DFT results

We ran DFT-LDA on Al on the Ga site in SnGaY2Ge (space group P2_1/m) (1 in 6) and found that its density of states within about 0.4 eV of the Fermi level is 0.549 states/eV per atom. We ran vdW-DF2 on the (10-10) facet of Y3AsS2 (space group P-3m1) (6.8 Å film) and found that its work function is 3.22 eV. When Lu on the Sn site in cubic SnBaO3 (1 in 8) is calculated with r2SCAN meta-GGA (remark: doubtful), the net spin moment of the cell is 0.325 μB and the largest spin moment on one atom is 0.028 μB. When Sn2AgNi3Sb (space group Cm) is calculated with DFT (PBEsol), the formation energy is -0.15 eV/atom. When the (100) facet of Al6NiCo5 (space group P2/m) (6.0 Å film) is calculated with HSE06 hybrid DFT, the calculated band gap is 0.00 eV. When Re on the Os site in OsY4Br4 (space group C2/c) (1 in 4) is calculated with DFT (PBEsol) (remark: doubtful), the calculated widest gap near the Fermi level is 0.611 eV. When the (010) facet of SnNi2Sb (space group Pbcm) (10.2 Å film) is calculated with HSE06 hybrid DFT, the density of states within about 0.2 eV of the Fermi level is 0.433 states/eV per atom. When a neutral Si vacancy in Ni7Si (space group Fm-3m) (32-atom cell) is calculated with r2SCAN meta-GGA, the mean outward shift of the defect site's first shell of neighbours is -0.018 Å and the largest shift of a host atom is 0.018 Å. We ran HISS on the (10-10) facet of Al2InC (space group P6_3/mmc) (5.4 Å film) and found that its calculated band gap is 0.00 eV. When C on the O site (4-fold site) in bridgmanite (MgSiO3) (space group Pnma) (1 in 24) is calculated with r2SCAN meta-GGA, the net spin moment of the cell is 2 μB and the largest spin moment on one atom is 1.037 μB. When BaGaP2O8 (space group P-3) is calculated with r2SCAN meta-GGA, the lattice constant a is 4.961 Å and the lattice constant c is 7.460 Å. We ran r2SCAN meta-GGA on a slab cut parallel to the (001) plane of Ni2Mn (about 11 Å thick ({100} on the underlying cubic axes), with Fe for the outermost Mn) and found that its magnetic moment is 1.56 μB/atom. When Ni3Co4 (space group Immm) is calculated with EAM (force field) (remark: without LO-TO splitting), the highest zone-center phonon is 323 cm-1. We ran r2SCAN meta-GGA on a neutral Ta monovacancy in Mn3Ta2Ge (space group P6_3/mmc) (36-atom cell) and found that its mean outward shift of the defect site's first shell of neighbours is -0.005 Å and its largest shift of a host atom is 0.053 Å. We ran r2SCAN meta-GGA on PdCo3Ti4 (space group R-3m) (remark: doubtful) and found that its volume is 14.1 Å³/atom. When BiPd4La2Sb3 (space group P-4m2) is calculated with optPBE-vdW, the density of states within about 0.4 eV of the Fermi level is 0.444 states/eV per atom. When Ga2CoZr6 (space group P-62m) is calculated with HSE06 hybrid DFT, the density of states within about 0.4 eV of the Fermi level is 0.831 states/eV per atom. We ran BEEF-vdW on a neutral Zn monovacancy (site 3 of 3) in GaZn3Sr4 (space group Pmm2) (32-atom cell) and found that its density of states within about 0.4 eV of the Fermi level is 0.836 states/eV per atom. When a neutral P monovacancy in B4N3P (space group Amm2) (64-atom cell) is calculated with DFT (PBEsol), the net spin moment of the cell is 1 μB and the largest spin moment on one atom is 0.105 μB. Experiment gives Ca2NiWO6 (P21/c) an ordered moment of 1.94 μB (for Ni, at 10 K, by neutron diffraction, on a powder). When Ca2NiWO6 (space group P21/c) is calculated with r²SCAN+rVV10, the largest spin moment on one atom is 1.681 μB. When a slab cut parallel to the (010) plane of Ga2PtCa (about 10 Å thick) is calculated with DFT (PBEsol), the lattice constant a is 4.261 Å, the lattice constant b is 6.924 Å, the mean distance to the nearest neighbour is 2.661 Å and the height between the outermost atoms is 8.453 Å. We ran rVV10 on a 2D form of As3Se4 (space group R-3m) (1 layer) and found that its cleavage energy is 0.42 J/m2. When the (100) facet of Sn2Pb3SeTe4 (space group I4/mmm) (8.9 Å film) is calculated with r2SCAN meta-GGA, the electron affinity is 3.89 eV. We ran GAM on Cu substituting for Ag in Au3Ag (space group Cmmm) (1 in 8) (remark: doubtful: it includes the strain energy of another functional's geometry) and found that its substitution energy is 0.21 eV.